First-principles data

We ran HSEsol on YTaO4 (yttrium tantalate) (space group Cmc2_1) and found that its conduction-band effective mass is 1.51 m0.

We ran PET-MAD-S 1.6 (machine-learned potential) on Mg2CdZnS4 (space group R3m) and found that its V/N is 17.9 Å³/atom.

When the cesium scandium cadmium fluoride CsScCdF6 (space group P312) is calculated with HSE06, the cell parameter a is 5.848 Å, the calculated density is 3.578 g/cm3 and the average nearest-neighbor distance ⟨dNN⟩ is 2.166 Å.

We ran MACE-MPA-0 (machine-learned potential) on Ti3Ga intermetallic (space group P6_3/mmc) (keeping the Ti3Sn lattice) (remark: without LO-TO splitting) and found that its maximum zone-center phonon frequency (no LO-TO splitting) is 179 cm⁻¹.

When Mo2Ru intermetallic (space group P4/mmm) is calculated with r2SCAN+SOC, the V/N is 15.1 Å³/atom.

We ran SevenNet-l3i5 (machine-learned potential) on Rh2In2Sn intermetallic (space group P-3m1) (under biaxial strain of +3% in the (0001) plane, other dimensions fixed) (remark: without LO-TO splitting) and found that its maximum zone-center phonon frequency (no LO-TO splitting) is 156 cm⁻¹.

We ran MACE-MPA-0 (machine-learned potential) on Li2InGaS4 (space group I-4) and found that its V/N is 22.0 Å³/atom.

We ran r²SCAN on the vanadium cobalt arsenide VCoAs (space group P4/nmm) and found that its calculated band gap is 0.00 eV.

We ran PBEsol on ordered Mg0.5Zn0.5O (space group R-3m) and found that its lowest ω_opt(Γ) (< 0 if imaginary) is 164.4 cm⁻¹, its lattice thermal conductivity (κxx + κyy + κzz)/3 at 300 K is 10.83 W m-1 K-1, its in-plane (⊥ c) lattice thermal conductivity at 300 K is 11.60 W m-1 K-1, its phonon thermal conductivity along the c-axis at 300 K is 9.276 W m-1 K-1 and its κl,avg (300 K, no isotope scattering) is 11.11 W m-1 K-1.

When MgC2 (magnesium acetylide) (space group P4_2/mnm) (-0.5% isotropic strain within the (001) plane) is calculated with PBEsol, the lowest ω_opt(Γ) (< 0 if imaginary) is -106.3 cm⁻¹, the mean clamped-ion dielectric constant is 4.278, the zero-frequency electronic refractive index (directional average) is 2.068 and the signed birefringence (nε − nω) is -0.175.

When Y3Ga (space group Pm-3m) is calculated with HSE06 (remark: doubtful: it includes the strain energy of another functional's geometry), the heat of formation is -0.23 eV/atom.

We ran PET-OMat-S (machine-learned potential) on the tantalum nickel boride TaNi2B4 (space group Immm) and found that its heat of formation is -0.42 eV/atom.

We ran PET-OMat-S (machine-learned potential) on Hf3RuCd2 (space group P4/mmm) and found that its K0 is 106 GPa.

We ran r2SCAN-L on the copper iron antimonide CuFeSb (space group P4/nmm) (remark: doubtful: it includes the strain energy of another functional's geometry) and found that its heat of formation is 0.03 eV/atom.

We ran r²SCAN on stannite Cu2HgSnTe4 (+2.25% isotropic strain within the (001) plane) and found that its V/N is 30.8 Å³/atom.

When the copper zinc germanide CuZn2Ge (space group P6_3/mmc) is calculated with OFR2, the density of states N(E) averaged over approximately EF ± 0.2 eV is 0.326 states/eV per atom.

We ran r2SCAN+D3(BJ)-ATM+SOC on β-AuSe (space group C2/m) (+0.5% uniaxial strain along [001]) and found that its elastic strain energy is 0.049 meV per atom and its uniaxial stress (+ tensile, − compressive) is 0.127 GPa.

When YAgSe2 (space group P-421m) is calculated with r²SCAN, the direction-averaged hole mass mh (harmonic mean) is 0.559 m0.

We ran r²SCAN on C15 ZrNi2 and found that its V/N is 13.8 Å³/atom. Experiment gives it a volume of 13.78 Å³/atom (diffraction).

We ran PET-MAD-S 1.6 (machine-learned potential) on Cd4SSe2Te (space group P2/m) and found that its V/N is 23.6 Å³/atom.

We ran LAK on ZnPbP2 (space group P-4m2) and found that its V/N is 25.2 Å³/atom.

When YCd2SbO6 (space group R3) (shear strain of +0.75% between the [0001] and [11-20] directions) is calculated with MACE-MPA-0 (machine-learned potential) (remark: without LO-TO splitting), the maximum zone-center phonon frequency (no LO-TO splitting) is 669 cm⁻¹.

When MoRh3Al2 intermetallic (space group P4/mmm) is calculated with WC, the density of states N(E) averaged over approximately EF ± 0.2 eV is 0.399 states/eV per atom.

We ran LDA on SrCuTeF (space group P4/nmm) (uniaxial [100] strain of +1.2%) and found that its elastic strain energy is 0.705 meV per atom and its uniaxial stress (+ tensile, − compressive) is 1.090 GPa.

When Y2HfP3 (space group P-3m1) is calculated with AM05, the calculated band gap is 0.00 eV.

When double perovskite LiLa2NbO6 (-0.5% isotropic strain within the (001) plane) is calculated with HISS, the calculated lowest direct band-gap energy E_dir is 5.939 eV.

When the gallium aluminum telluride GaAlTe3 (space group Cmc2_1) is calculated with r2SCAN+D3(BJ) (remark: doubtful), the conduction-band effective mass is 0.27 m0.

When SrCd2F6 (space group P-31m) is calculated with PBEsol, the θD from the mean sound velocity is 261.3 K.

We ran r²SCAN on Mg3Hf3NiPd5 intermetallic (space group Cmm2) (P = 4 GPa) and found that its density of states N(E) averaged over approximately EF ± 0.4 eV is 0.536 states/eV per atom.

We ran HSE06+D3(BJ) on Ge3S5Se (space group Cm) and found that its calculated lowest direct band-gap energy E_dir is 1.029 eV, its direction-averaged hole mass mh (harmonic mean) is 0.456 m0, its G_VRH is 31.33 GPa, its Hill-averaged Young's modulus is 77.07 GPa and its VRH Poisson's ratio is 0.230.

When InAl5AsSb5 (space group P3m1) (at 6 GPa) is calculated with MS1, the V/N is 27.1 Å³/atom.

We ran MACE-MPA-0 (machine-learned potential) on HfFe4Pd intermetallic (space group F-43m) and found that its K0 is 192 GPa.